At the PET-MAD-S 1.6 (machine-learned potential) level, Tl2MgCaBrCl5 in P1 (pressurized to 4 GPa) shows a volume of 24.9 Å³/atom.
At the r2SCAN+rVV10 level, Ba2LiAuAs2 in P-6m2 (-2% biaxial strain in the (10-10) plane) shows a volume of 26.2 Å³/atom.
According to r²SCAN, Ti5Zr3N4 in Imm2 has a volume of 13.7 Å³/atom.
Measurements on Ag3PS4 (Pmn21) find a volume of 21.32 Å³/atom (diffraction). According to r²SCAN, Ag3PS4 in P-43m has a volume of 21.8 Å³/atom.
At the GGA-PBEsol level, RbCsTe2 in Pmc21 ((001) in-plane biaxial strain of +1%) shows a volume of 40.8 Å³/atom.
According to WC, MnK2F2Cl4 in I4/mmm has a volume of 22.7 Å³/atom.
According to r2SCAN+D3(BJ), Ca3Sb2S4Te2 in R-3m ((0001) in-plane biaxial strain of +0.75%) has a volume of 26.3 Å³/atom.
According to GGA-PBEsol, ZnCdSi2As4 in I-4 ((100) in-plane biaxial strain of -1%) has a volume of 22.2 Å³/atom.
According to PET-OMat-S+D3(BJ) (machine-learned potential), ZrCa6Se8 in Fm-3m (pressurized to 1 GPa) has a volume of 25.8 Å³/atom.
According to PET-MAD-S 1.6 (machine-learned potential), SrCsH2F in P4/mmm (pressurized to 1 GPa) has a volume of 21.5 Å³/atom.
According to GGA-PBEsol, Pb3La6O2 in I4/mmm has a volume of 28.6 Å³/atom.
At the r²SCAN level, CdMgS2 in R3m shows a volume of 24.0 Å³/atom.